Formula, Space group, measured, Method, Result
EuPb2Rb6Te6, R-3, -, DFT (PBE), magnetic moment 0.47 μB per atom
Mn12F23, Cmmm, -, r²SCAN+U+rVV10, bipolar splitting 0.00 eV
Al3Ge2NiY3, P-62m, -, DFT (r2SCAN), formation energy -0.81 eV per atom
Bi4Cd3K2, Cmce, -, DFT (r2SCAN), calculated band gap 0.00 eV
BaGeKSi3, P21, -, DFT (r2SCAN), magnetic moment 0.00 μB per atom
MgZn4Te5, I-4, -, r²SCAN+rVV10, volume 29.1 Å³ per atom
Li4Mo3O8, Cm, -, DFT (r2SCAN), magnetic moment 0.00 μB per atom
VOBr, R-3, VOBr (Pmmn): volume 17.92 Å³/atom (diffraction), DFT (PBE), volume 21.8 Å³ per atom